First-principles data

| Crystal | Symmetry | Case | experiment | Method | Remark | Result |
|---|---|---|---|---|---|---|
| KNp2Se6 | Immm, orthorhombic | - | - | HSE | - | net spin moment 0.67 Bohr magnetons per atom |
| ordered Mg0.5Zn0.5GaAlO4 | Imm2, orthorhombic | (001) in-plane biaxial strain of -1.5%, no out-of-plane cell relaxation | - | PBE0 | - | calculated min. direct gap 6.417 eV; median of the energy distribution of optical transitions 14.57 eV |
| Nb2O9Pb3Sn | P4/mmm, tetragonal | pressure: 1.5 GPa | - | SCAN | - | electronic density of states near the Fermi level (within about 0.4 eV) 0.293 states/eV per atom |
| KReF6 | Fm-3m | - | - | r²SCAN | doubtful: the average over energy may be far from the value at the Fermi level itself, and can even change the other way | electronic density of states near the Fermi level (within about 0.2 eV) 1.024 states/eV per atom |
| CsF | Fm-3m, cubic | at the lattice parameters of TlF | - | SCAN | - | average electron effective mass 0.50 mₑ |
| CuV | P4/mmm, tetragonal | - | - | PET-OMat-S (machine-learned potential) | - | volume per atom 12.6 Å3/atom |
| CuHg2Se4Tl | Cm, monoclinic | - | - | r²SCAN | - | volume per atom 27.6 Å3/atom |
| 1T-S2Ta | P-3m1, trigonal | - | S2Ta (Fmm2): volume 35.06 Å³/atom (diffraction) | r2SCAN+D3(BJ) | - | volume per atom 19.3 Å3/atom |
| ordered Cs2PbCl2I0.5Br1.5 | Amm2, orthorhombic | - | - | rSCAN | - | 589 nm reflectivity 10.38 %; real refractive index (589 nm) 1.951; optical extinction coefficient at a wavelength of 589 nm 0.000; real refractive index (193 nm) 1.601 |
| O4Pb3 | Pbam, orthorhombic | uniaxial [100] strain of +1%, laterally clamped | - | SOGGA11 | - | average electron effective mass 0.57 mₑ |
| As4GaIn5P2 | P4mm, tetragonal | - | - | WC | - | electronic density of states near the Fermi level (within about 0.4 eV) 0.486 states/eV per atom |
| Ir3Y2Zr | P4/mmm, tetragonal | (001) in-plane biaxial strain of +2%, no out-of-plane cell relaxation | - | BLYP | doubtful | electronic density of states near the Fermi level (within about 0.2 eV) 0.586 states/eV per atom |